First-principles data

Formula & Symmetry & experiment & Functional & Remark & Formation enthalpy [eV per atom] \\
\hline
cubic Mn$_{2}$HgCd & Fm$\bar{3}$m & - & revTPSS & doubtful: it includes the strain energy of another functional's geometry & 0.21 \\
rhombohedral AlGa$_{4}$As$_{5}$ & R3m & - & GGA-PBE & - & -0.38 \\
rhombohedral NaBiS$_{2}$ & R$\bar{3}$m & - & GGA-PBE & - & -0.76 \\
rhombohedral MgPbSe$_{2}$ & R3m & - & LDA & - & -0.71 \\
trigonal CdHgAsCl & P3m1 & - & AM05 & - & -0.22 \\
SrSi2 & Pnma & SrSi2 (I41/amd): formation enthalpy = -120.9 kJ/mol (298 K, Knudsen effusion mass spectrometry and weight loss) & LDA & doubtful: it includes the strain energy of another functional's geometry & -0.37 \\
trigonal Nb$_{7}$CrN$_{8}$ & P$\bar{3}$m1 & - & GGA-PBEsol & - & -1.13 \\
WMo3S8 & Cm & - & PBE+D3(BJ) & - & -1.00 \\
alpha-WO$_{3}$ & P4/ncc & WO3 (monoclinic, P21/c): formation enthalpy = -842.7 kJ/mol (298 K) & GGA-PBEsol & - & -2.21 \\
Al6Sb5As & Pm & - & PET-OMAD-S (machine-learned potential) & - & -0.16 \\
SrIr2 & Fd-3m & - & GGA-PBE & doubtful: it includes the strain energy of another functional's geometry & -0.23 \\
orthorhombic Hf$_{4}$CO$_{3}$ & Pmmm & - & LDA & doubtful: it includes the strain energy of another functional's geometry & -2.36 \\
hexagonal BiP & P$\bar{6}$m2 & - & GGA-PBEsol & - & 0.24 \\
trigonal MnFe$_{2}$PtGe$_{2}$ & P3m1 & - & GGA-PBEsol & - & -0.13 \\
monoclinic CaLaV$_{3}$O$_{7}$ & P2$_{1}$ & - & PBE+U & - & -2.86 \\
spinel CoCr$_{2}$O$_{4}$ & - & formation enthalpy = -1430 kJ/mol (298 K, thermochemical tables) & PBE+U & - & -2.13 \\